Compound	System	observed	Functional	Density of states within about 0.4 eV of the Fermi energy [states/eV per atom]	Spin polarization ratio near the Fermi energy [%]	Maximum site-projected spin moment [μB]
face-centered cubic cobalt	ferromagnetic	Co (cubic close-packed (fcc), nanocrystalline, Fm-3m): ordered moment = 1.8 μB (film, 21.6 nm, for Co, 300 K, SQUID magnetometry)	DFT (LDA)	1.270	-53.97	1.646